{"compound": "In₄Al₂NAs₅", "space_group": "P3m1, no. 156", "system": "-3% biaxial strain in the (0001) plane", "method": "r2SCAN", "volume [Å³/atom]": 23.2}
{"compound": "rutile-type RuO₂", "system": "-2% biaxial strain in the (001) plane", "method": "GFN1-xTB (tight binding)", "volume [Å³/atom]": 10.3, "measured": "unstrained RuO2 (P42/mnm): volume = 10.45 Å³/atom (diffraction)"}
{"compound": "ordered Ge₀.₂₅Si₀.₇₅O₂", "space_group": "P2/m, no. 10", "method": "PET-OMat-S (machine-learned potential)", "volume [Å³/atom]": 8.5}
{"compound": "MoSSe", "space_group": "Pm, no. 6", "method": "rev-vdW-DF2", "volume [Å³/atom]": 19.2}
{"compound": "Rb2CuRhF6", "space_group": "Fm-3m", "method": "PET-MAD-S 1.6+D3(BJ) (machine-learned potential)", "volume [Å³/atom]": 14.2}
{"compound": "Ba2Au4GaGe3", "space_group": "P-4m2", "method": "MACE-MPA-0 (machine-learned potential)", "volume [Å³/atom]": 23.5}
{"compound": "Hf6NO", "space_group": "R-3", "method": "HSE06", "volume [Å³/atom]": 17.4}
{"compound": "Rb5AgAs2", "space_group": "R-3m", "method": "PBEsol+D3(BJ)", "volume [Å³/atom]": 32.6}
{"compound": "PbSn₂ZnS₄", "space_group": "P4mm, no. 99", "method": "PBEsol", "volume [Å³/atom]": 22.7}
{"compound": "Sc₃Ti₅P₈", "space_group": "R3̄m, no. 166", "method": "PBEsol", "volume [Å³/atom]": 16.1}
{"compound": "TiV2SnS8", "space_group": "P2/m", "method": "HSE06+D3(BJ)", "volume [Å³/atom]": 18.5}
{"compound": "HfTiZr2O2", "space_group": "P1", "system": "at 6 GPa", "method": "HSE03", "volume [Å³/atom]": 14.4}